First-principles data

[r2SCAN-L] Pb2CdSeTe2 in P-3m1, No. 164, substitutional Bi on the Te site (Bi_Te), 1-in-8 replacement: calculated width of the largest electronic gap close to EF = 0.393 eV, calculated energy gap between occupied and unoccupied states = 0.000 eV
[LAK] Na2CdSnBr6 in R3, No. 146, neutral native Br interstitial (Br_i), periodic cell with 30 atoms: calculated width of the largest electronic gap close to EF = 1.811 eV, calculated energy gap between occupied and unoccupied states = 0.553 eV
[HSE] ordered Cd0.5Hg0.5S in R3m, No. 160, substitutional Zn on the Hg site (Zn_Hg), 1-in-7 replacement: calculated width of the largest electronic gap close to EF = 1.399 eV, calculated energy gap between occupied and unoccupied states = 1.399 eV
[DD-RSH-CAM] RbGeF2Cl in P21/m, O substituting for Cl, 1 in 6 (remark: doubtful): calculated width of the largest electronic gap close to EF = 4.149 eV
[HSE] SrHOI in C2/m, neutral Sr vacancy, 32-atom cell (remark: doubtful: the moment doesn't fit the electron count, so bands are partly filled on this k-mesh): calculated width of the largest electronic gap close to EF = 4.187 eV, calculated energy gap between occupied and unoccupied states = 0.000 eV, net spin magnetic moment per cell = 1 μB, maximum local spin moment = 0.571 μB
[HSE] CdZn5S6 in R3, No. 146, substitutional Te on the S site (Te_S) (site 4 of 4), 1-in-12 replacement: calculated width of the largest electronic gap close to EF = 2.733 eV, calculated energy gap between occupied and unoccupied states = 2.733 eV
[HISS] Fr2PtH2 in I4/mmm, No. 139, substitutional Rh on the Pt site (Rh_Pt), 1-in-5 replacement (remark: doubtful): calculated width of the largest electronic gap close to EF = 1.370 eV
[RS-DDH] BaLa2SnO6 in P21/c, Pb substituting for Sn, 1 in 4: calculated width of the largest electronic gap close to EF = 4.918 eV, calculated energy gap between occupied and unoccupied states = 4.918 eV
[HSE] LiBi4Nb3O14 in C2/c, neutral O vacancy (site 3 of 7), 44-atom cell: calculated width of the largest electronic gap close to EF = 2.081 eV, calculated energy gap between occupied and unoccupied states = 1.664 eV [measured: undoped LiBi4Nb3O14 (C2/c): band gap 3.0 eV (UV-visible spectra)]
[DD-PBE0] WMo3S4Te4 in Pmm2, No. 25: calculated width of the largest electronic gap close to EF = 0.994 eV, calculated energy gap between occupied and unoccupied states = 0.994 eV
[HSE] BaUSi2O8 in Cmcm, No. 63, substitutional Ga on the Si site (Ga_Si), 1-in-4 replacement: calculated width of the largest electronic gap close to EF = 2.918 eV, calculated energy gap between occupied and unoccupied states = 0.618 eV, net spin magnetic moment per cell = 1 μB, maximum local spin moment = 0.343 μB
[HSE] hexagonal tungsten silicide: calculated width of the largest electronic gap close to EF = 0.468 eV, calculated energy gap between occupied and unoccupied states = 0.468 eV [measured: WSi2 (hexagonal, P6222): band gap 0.4 eV (film, thermal gap from intrinsic region above 800 K, metastable phase, sheet resistivity vs temperature)]
[HISS] Cu2ZnGeS2Te2 in C2, No. 5, substitutional Se on the S site (Se_S), 1-in-8 replacement: calculated width of the largest electronic gap close to EF = 1.337 eV, calculated energy gap between occupied and unoccupied states = 1.337 eV
[HSE] triclinic CaGe2O5: calculated width of the largest electronic gap close to EF = 4.610 eV, calculated energy gap between occupied and unoccupied states = 4.610 eV
[r2SCAN50] Cs3RbCd2Pb2 in Pm, No. 6: calculated width of the largest electronic gap close to EF = 2.374 eV, calculated energy gap between occupied and unoccupied states = 2.374 eV
[DD-PBE0] Na2LiRhH6 in Fm-3m, No. 225: calculated width of the largest electronic gap close to EF = 4.801 eV, calculated energy gap between occupied and unoccupied states = 4.801 eV